Calculated properties

Q: What does LDA give for Zr₂PbSnO₆ (Pmm2)?
A: The ΔE_f is -2.74 eV/atom.

Task: estimate the PBEsol result for MgZnSSe (P3m1) (P = 1.5 GPa).
Answer: calculated electronic band gap 2.02 eV

Q: What does PBE give for PdPt₃Si₄ (Pm) ((001) in-plane biaxial strain of -2.4%)?
A: The volume is 14.9 Å³ per atom.

Q: What does PBE give for Ru₃Ta (Pm-3m)?
A: The bulk modulus is 277 GPa.

Task: estimate the rSCAN result for SnSi5 (Cmc21).
Answer: volume 23.7 Å³ per atom

Q: What does LDA give for a sheet of HfZrS4 (-1% biaxial strain in its plane)?
A: The energy relative to the unstrained structure is 2.527 meV/atom and the mean in-plane 2D stress (positive = tensile) is -1.031 N/m.

Task: estimate the PBE result for Sn₂Zn₂P₃As (C2) (ε_biax = +2% in the (010) plane, all other strains zero) (remark: doubtful: the gap is so narrow that the bands may be inverted).
Answer: electron band mass 0.02 m_e

Q: What does vdW-DF-C09 give for Cs2FBr (P4/mbm)?
A: The ΔE_f is -2.58 eV/atom.

Task: estimate the PBEsol result for Ni₂CoRuGe₄ (Pm) ((001) in-plane biaxial strain of +1.5%).
Answer: average DOS within approximately ±0.4 eV of the Fermi level 0.449 states/eV per atom, energy relative to the unstrained structure 5.511 meV/atom and mean in-plane stress (negative in compression) 4.225 GPa

Q: What does SevenNet-l3i5 (machine-learned potential) give for MgH2TeO5 (C2/c)?
A: The lowest optical phonon frequency at Γ (imaginary shown as negative) is 54.52 cm⁻¹.

Task: estimate the r2SCAN+rVV10 result for TaW3Se8 (Imm2).
Answer: volume 21.0 Å³ per atom

Q: What does PBEsol give for MgZn3O4 (P3m1) (remark: doubtful)?
A: The static relative permittivity is 8.8.

Task: estimate the vdW-DF-cx result for Zn₅MgO₆ (R3).
Answer: electron band mass 0.19 m_e

Task: estimate the rSCAN result for ScAlN2 (R-3m).
Answer: electron band mass 0.38 m_e

Q: What does PET-MAD-S 1.6 (machine-learned potential) give for a 2D slab of elemental silicon (Si) (remark: without LO-TO splitting)?
A: The highest optical phonon frequency at Γ is 609 cm⁻¹.

Q: What does PBE give for ordered AlP₀.₅As₀.₅ (Cm)?
A: The ΔE_f is -0.55 eV/atom.

Q: What does r²SCAN give for Al₃PAs₂ (P3m1)?
A: The electron band mass is 0.32 m_e.

Q: What does r²SCAN give for AlGa3P4 (P-43m) (+2.4% biaxial strain in the (001) plane, other dimensions held)?
A: The hole effective mass m_h* harmonically averaged over directions is 0.244 m_e, the energy relative to the unstrained structure is 14.35 meV/atom and the mean in-plane stress (negative in compression) is 4.456 GPa.

Q: What does PBEsol give for Ag₂KPS₄ (I-42m) ((100) in-plane biaxial strain of +2%) (remark: without LO-TO splitting)?
A: The highest optical phonon frequency at Γ is 512 cm⁻¹.

Q: What does HSE06@PBE give for α-Si3N4 (P31c) (-2% biaxial strain in the (0001) plane)?
A: The calculated electronic band gap is 6.47 eV.
Measurements on unstrained Si3N4 (P31c) find an optical gap of 5.6 eV (powder, diffuse reflectance edge).

Q: What does optB88-vdW give for Pd5AuSn2 (Amm2) (at 12 GPa)?
A: The average DOS within approximately ±0.2 eV of the Fermi level is 0.376 states/eV per atom.

Task: estimate the MACE-MPA-0 (machine-learned potential) result for Al₂ScInO₆ (P2₁/c).
Answer: volume 11.2 Å³ per atom

Task: estimate the PET-OMat-S (machine-learned potential) result for a 2D slab of niobium(IV) selenide (NbSe₂).
Answer: ΔE_f -0.85 eV/atom

Q: What does WC give for Zn₅CdO₆ (P3m1)?
A: The volume is 12.4 Å³ per atom.